DFT results

formula  symmetry  case  functional  remark  calculated smallest direct gap [eV]  experiment
CdHg4S5  R3m  -0.8% biaxial strain in the (0001) plane  r2SCAN  doubtful: the gap is so narrow that the bands may be crossed or inverted  0.080  -
OPtS  R3m  cell parameters taken from NiSO  PBE+D3(BJ)  -  0.760  -
Cd2GeO6Si  R3  -  HSE06@PBE  -  3.763  -
yttrium orthoscandate  Imma  -  mBJ  -  4.830  -
ordered Ge0.75Si0.25O2  C2/m  -2.4% [001] uniaxial strain  HSE06@PBE  -  4.402  -
indium(II) sulfide  -  nanosheet, +0.8% equibiaxial in-plane strain  PBE  -  1.963  -
double perovskite barium lutetium tantalate  -  -  PBEsol  -  3.347  -
ordered Mg0.5Zn0.5O  Pmc2_1  +4.5% shear, axes [001] and [100]  vdW-DF  -  2.146  Mg0.5Zn0.5O (alloy, P63mc): band gap = 4.5 eV (film)
germanium(II) selenide  -  nanosheet, cell parameters taken from GeS  HSE06@PBE  -  1.058  -
Al2GaIn2P5  R3m  -  HSE06  -  1.995  -
MoS4Se2W2  -  nanosheet, +2% equibiaxial in-plane strain  PBEsol  -  1.548  -
NaCl-type strontium monotelluride  -  -  HSE06@PBE  -  3.330  smallest direct gap = 3.6 eV (optical spectroscopy)
TaOCl3  P42/mnm  at 1.5 GPa  HSEsol  -  4.289  -
zincblende zinc monoselenide  F-43m  +1.5% isotropic strain within the (001) plane  HSE06@PBE  -  2.251  ZnSe (F-43m): band gap = 2.7 eV (p-type)
BiO3Sc  Cm  -  PBEsol  -  2.405  -
tin(IV) oxide  P4_2/nmc  -  HSE06@PBE  -  2.231  SnO2 (rutile, P42/mnm): band gap = 3.5 eV
aluminium nitride  P6_3/mmc  pressure: 2 GPa  HSE06@PBE  -  3.784  AlN (F-43m): smallest direct gap = 5.93 eV (film, spectroscopic ellipsometry)
N8Si3Zr3  P-6  -  PBEsol  -  2.086  -
BST 50/50  P4/mmm  -0.8% [001] uniaxial strain  AM05  -  2.024  BaSrTi2O6 (alloy, Pm-3m): smallest direct gap = 3.96 eV (film, optical transmittance)
CaCdO4Zn2  Pm  -  HSE06@PBE  -  2.595  -
alpha-sodium vanadium trioxide  C2/c  -  r2SCANh  -  4.413  band gap = 3.1 eV (powder, 295 K, diffuse reflectance)
ordered GaP0.75As0.25  Amm2  +2.25% [100] uniaxial strain  LDA  -  1.072  -
ordered Mg0.6Zn0.4O  R-3m  -4.5% isotropic strain within the (0001) plane  PBEsol  -  2.338  -
sodium acid fluoride  R-3m  [0001] axis strained by -3.6%, remaining dimensions unchanged  PBEsol  -  7.050  -
Al2GaN3  P3m1  +2% isotropic strain within the (11-20) plane  HSE06@PBE  -  3.922  Al2GaN3 (alloy, P63mc): band gap = 4.87 eV (film, optical transmittance and reflectance)
cuprite-type disilver oxide  Pn-3m  -  LDA  doubtful: the gap is so narrow that the bands may be crossed or inverted  0.113  band gap = 1.46 eV
rutile hafnium(IV) oxide  -  -  PBE  doubtful  3.947  HfO2 (monoclinic, P21/c): smallest direct gap = 5.61 eV (powder, 300 K, diffuse reflectance)
S5SeSn3  Cm  -  PBE+D3  doubtful: the k-points may have missed a band edge, or a crossing of bands  1.068  -
barium metatitanate  C222_1  +1% [001] uniaxial strain  PBE  -  2.227  unstrained BaTiO3 (P4mm): smallest direct gap = 3.05 eV (298 K, optical absorption)
BaSrHf2O6  Cmmm  +1.5% uniaxial strain along [100], other dimensions held  HSE06@PBE  -  5.552  -
hafnium nitride bromide  -  nanosheet  HSE06  -  3.194  -
anti-K2NiF4-type OSb2Sr4  -  -  PBEsol+D3  -  1.091  -